Simulation summary

We ran LDA (VWN) on FeTa3 [P4/mmm] and found that its net moment is 0.1 μB per atom.
We ran HSE06 on Pd10NbTa [C2/m] and found that its calculated band gap is 0.0 eV.
We ran PBEsol on In2SrBa2O6 [C2/m] and found that its energy of formation is -2.0 eV per atom.
We ran PBEsol on stannite Cu2ZnGeS4 [I-42m] and found that its energy of formation is -0.5 eV per atom.
When In4NP3 [R3m] is calculated with PET-OMAD-S (machine-learned potential), the energy of formation is 0.0 eV per atom.
When AsCu3 [Pm-3m] (under 3 GPa) is calculated with SCAN, the calculated band gap is 0.0 eV.
We ran r²SCAN on CdO [F-43m] (under 6 GPa) and found that its volume is 16 Å³ per atom. In the lab, CdO (Fm-3m) at ambient pressure shows a volume of 12.94 Å³/atom (diffraction).
We ran r²SCAN on Mo4VNb3 [P4/mmm] and found that its density of states within about 0.2 eV of the Fermi level is 0.611 states/eV per atom.
When NbGaO4 [I-4] is calculated with r²SCAN, the volume is 25 Å³ per atom. In the lab, NbGaO4 (C2) shows a volume of 12.59 Å³/atom (diffraction).
When GaIn6P7 [R3m] is calculated with PET-MAD-S 1.6 (machine-learned potential), the volume is 25 Å³ per atom.
We ran LDA on CdNaCsSe2 [I-4m2] and found that its mean electron mass is 0.17 electron masses.
We ran HISS+SOC on GaZr2 [I4/mcm] and found that its volume is 20 Å³ per atom. Measurements on it find a volume of 20.39 Å³/atom (diffraction).
We ran r²SCAN on K3CsH4 [I4/mmm] (under 4.5 GPa) and found that its change in volume is -20.38 %.
When In4AuNi [P4/mmm] is calculated with SevenNet-0 (machine-learned potential), the volume is 22 Å³ per atom.
When CaF2 [P42/mnm] is calculated with RPA@r²SCAN, the energy relative to the fluorite structure is 81.00 meV/atom.
When AlGa3PAs3 [Amm2] (under biaxial strain of +1.5% in the (001) plane) is calculated with LAK, the energy relative to the unstrained cell is 4.470 meV/atom and the mean in-plane stress, positive in tension is 1.820 GPa.
When Cu2RhPt [Cmmm] is calculated with PBEsol, the density of states within about 0.2 eV of the Fermi level is 1.423 states/eV per atom, the mean Fermi velocity is 2.725 10⁵ m/s, the shear modulus (Hill average) is 68.42 GPa, the Young's modulus (Hill average) is 186.3 GPa, the Drude plasma energy (mean over directions) is 6.030 eV and the resistivity times mean free path, ρλ (mean over directions) is 5.971 10⁻¹⁶ Ω m².
We ran r²SCAN on ZnIn2Zr [I4/mmm] and found that its resistivity from phonons at 300 K (in the basal plane) is 29.79 μΩ cm, its resistivity from phonons at 300 K (along c) is 28.26 μΩ cm, its electron-phonon coupling constant λ is 0.555 and its electrons' mean free path at 300 K is 4.337 nm.
We ran MACE-MPA-0 (machine-learned potential) on PtCo2Si2 [P4/mbm] (remark: without LO-TO splitting) and found that its top optical phonon is 391 cm⁻¹.
When Al2In3P5 [I-4m2] is calculated with r²SCAN, the lowest optical phonon at the zone centre (negative if imaginary) is 58.90 cm⁻¹, the mean lattice thermal conductivity at 300 K is 27.40 W/(m K), the lattice thermal conductivity across the c axis at 300 K is 32.91 W/(m K) and the mean lattice thermal conductivity at 300 K with a single isotope of each element is 27.48 W/(m K).
When Cd2SSe [Pmc21] is calculated with HSE06, the calculated band gap is 1.8 eV.
When Ta2CaO6 [C2/m] is calculated with r²SCAN, the volume is 14 Å³ per atom. In the lab, Ta2CaO6 (Pnma) shows a volume of 12.41 Å³/atom (diffraction).
We ran PBEsol on MgGeZn2S2O2 [Pmm2] and found that its mean electron mass is 0.53 electron masses.
We ran PBEsol on PbCa3F8 [Pm-3m] (under biaxial strain of +0.8% in the (001) plane) and found that its volume is 14 Å³ per atom.
When AlPdSb [F-43m] (lattice parameters set to NiAlSb values) is calculated with r²SCAN, the mean distance to the nearest neighbour is 2.561 Å and the mean distance from the Pd site to its 8 nearest neighbours is 2.561 Å.
We ran PBEsol on CrVMoTaC2 [P4mm] (ε_[110] = -1%, uniaxial) and found that its density of states within about 0.2 eV of the Fermi level is 0.529 states/eV per atom, its energy relative to the unstrained cell is 2.234 meV/atom and its uniaxial stress, positive in tension is -6.218 GPa.
When CdN6 [C2] (ε_[100] = -1.2%, uniaxial) is calculated with PBEsol, the volume is 15 Å³ per atom.
When PdTiAs [P-62m] is calculated with TPSS, the calculated band gap is 0.0 eV.
We ran HSE06+D3(BJ) on NbIO4F2 [P1] and found that its mean electron mass is 1.13 electron masses.
We ran rVV10 on Pt2NbTaS6Se2 [Cm] (under biaxial strain of -1.5% in the (001) plane) and found that its longest distance from Nb to its first shell of neighbours is 3.053 Å and its strain normal to the (001) plane is 0.907 %.
We ran N12 on AuCaSrSb [F-43m] and found that its calculated band gap is 0.3 eV.
When Pb2CaBrCl5 [Cm] is calculated with rVV10, the energy of formation is -1.7 eV per atom.